DFT results

* Bi3TaO7 (space group C2221): r2SCAN+rVV10 cell volume per atom 14.7 Å^3/atom
* Ta2Te2Se (space group C2/m, #12): r2SCAN+rVV10 cell volume per atom 24.9 Å^3/atom
* Li2ZnSi (space group P63/mmc): r2SCAN cell volume per atom 15.6 Å^3/atom [observed: Li2ZnSi (P-3m1): volume = 16.06 Å³/atom (diffraction)]
* BeZn15Ge16P32 (space group I-4, #82): r2SCAN cell volume per atom 19.8 Å^3/atom